Simulation summary

BaBe<sub>2</sub>O<sub>3</sub> (No. 63) was studied in r2SCAN, where its volume equals 11.8 Å³ per atom.
Within r2SCAN+rVV10, GaCl<sub>3</sub> (No. 162) is found to have a volume of 23.0 Å³ per atom. Experiment gives GaCl3 (C2/m) a volume of 29.31 Å³/atom (diffraction).
HgOS (No. 82) was studied in r2SCAN+rVV10, where its volume equals 19.3 Å³ per atom.
Within r2SCAN+U, Al2VO4 (P4122) is found to have a volume of 9.6 Å³ per atom.
Within r2SCAN, CrIr2 (Immm) is found to have a volume of 13.8 Å³ per atom.
Within r2SCAN+rVV10, Li<sub>6</sub>MgTe<sub>4</sub> (No. 137) is found to have a volume of 25.1 Å³ per atom.
Within r2SCAN, Cd<sub>3</sub>Sn (No. 221) is found to have a volume of 23.4 Å³ per atom.
Sr<sub>3</sub>Ca<sub>3</sub>RhPd<sub>2</sub> (No. 62) was studied in r2SCAN, where its volume equals 29.1 Å³ per atom.
BaCdAlF<sub>7</sub> (No. 13) was studied in r2SCAN+rVV10, where its volume equals 13.1 Å³ per atom.
Within PBEsol, CsSc<sub>20</sub>S<sub>22</sub> (No. 25) is found to have a volume of 18.8 Å³ per atom.
Cd3Al2Ge3O12 (Ia-3d) was studied in r2SCAN, where its volume equals 11.1 Å³ per atom.
Pt<sub>10</sub>Ag<sub>7</sub>GaB<sub>2</sub> (No. 8) was studied in r2SCAN, where its volume equals 15.2 Å³ per atom.
HfZnSi (No. 139) was studied in LDA, where its volume equals 15.3 Å³ per atom.
Within r2SCAN+rVV10, Ba<sub>8</sub>Si<sub>2</sub>Te<sub>7</sub> (No. 13) is found to have a volume of 42.1 Å³ per atom.
WO<sub>3</sub> (No. 19) was studied in r2SCAN+U, where its volume equals 16.9 Å³ per atom. In the lab, WO3 (P21/c) shows a volume of 13.24 Å³/atom (diffraction).
ordered CsTe<sub>0.5</sub>Se<sub>1.5</sub> (No. 198) was studied in r2SCAN+rVV10, where its volume equals 35.4 Å³ per atom.
NdSiC6 (P6/mmm) was studied in r2SCAN+D4, where its volume equals 11.8 Å³ per atom.
Sc<sub>3</sub>RuBr<sub>4</sub> (No. 62) was studied in r2SCAN+rVV10, where its volume equals 25.7 Å³ per atom.
Cs<sub>3</sub>YRu<sub>4</sub>Si<sub>2</sub>P<sub>2</sub> (No. 129) was studied in r2SCAN+rVV10, where its volume equals 33.7 Å³ per atom.
Within r2SCANh, Y<sub>4</sub>Bi<sub>4</sub>PdSn<sub>7</sub>O<sub>28</sub> (No. 1) is found to have a volume of 13.1 Å³ per atom.
CsTaN<sub>2</sub> (No. 122) was studied in HSE06, where its volume equals 21.3 Å³ per atom.
Ca<sub>8</sub>PtGe<sub>15</sub>O<sub>40</sub> (No. 8) was studied in r2SCANh, where its volume equals 10.8 Å³ per atom.
Within r2SCAN, Ba2LuHfHO5 (Pmc21) is found to have a volume of 15.2 Å³ per atom.
CoNi3Si8 (I4/mmm) was studied in r2SCAN, where its volume equals 12.7 Å³ per atom.